Within DFT-PBEsol, orthorhombic Cs2ZnS2 [Ibam, orthorhombic] (remark: doubtful: it includes the strain energy of another functional's geometry) is found to have a formation enthalpy of -1.1 eV per atom.

Within DFT-PBE, rhombohedral CdInAlO4 [R3m, rhombohedral] (-1% uniaxial strain parallel to [0001]) (remark: doubtful: the differences between the cells may be largely numerical noise or rounding) is found to have a conduction-band effective mass of 0.21 mₑ.

Ba2PbSn3O9 [P4/mmm] (at 10 GPa) was studied in DFT (r2SCAN), where its volume strain ε_V equals -5.253 %.

Within DFT-PBE, cubic perovskite CaVO3 (at a pressure of 6 GPa) (remark: doubtful) is found to have a net magnetic moment μ of 0.1 μB/atom.

skutterudite LaFe4As12 was studied in DFT-PBE, where its maximum site-projected spin moment equals 0.148 μ_B.

orthorhombic NiAuSn8 [C222, orthorhombic] was studied in DFT-PBEsol (remark: doubtful: the k-mesh, or the interpolation on it, may be too coarse), where its cell length a equals 6.401 Å, its unit-cell edge length b equals 11.42 Å and its unit cell dimension c equals 6.427 Å.

A free-standing 2D crystal of GdLuBr6 was studied in hybrid DFT (HSE06), where its ionization potential (IP) equals 8.4 eV.

monoclinic RbKLa2Se4 [C2/m, monoclinic] was studied in DFT-PBE, where its formation enthalpy equals -1.8 eV per atom.

Within DFT-PBEsol, hexagonal HfRhGe [P-62m, hexagonal] (biaxial ε_∥ = -1.5%, (10-10) plane) is found to have an average volume per atom of 16 Å3/atom.

Within DFT (LDA), a sheet of HfTeSe2 is found to have an electronic DOS in a window of about ±0.2 eV centered on the Fermi energy of 0.117 states/eV per atom.

In experiments on unstrained Ba2LaAg5S6 (C2/m), the volume is 23.47 Å³/atom (diffraction). monoclinic Ba2LaAg5S6 [C2/m, monoclinic] (biaxial ε_∥ = -2.4%, (001) plane) was studied in DFT-PBEsol, where its average volume per atom equals 22 Å3/atom.

trigonal GaAlN2 [P3m1, trigonal] (biaxial ε_∥ = +3%, (0001) plane) was studied in HSE06@PBE, where its calculated minimum vertical band gap equals 3.707 eV.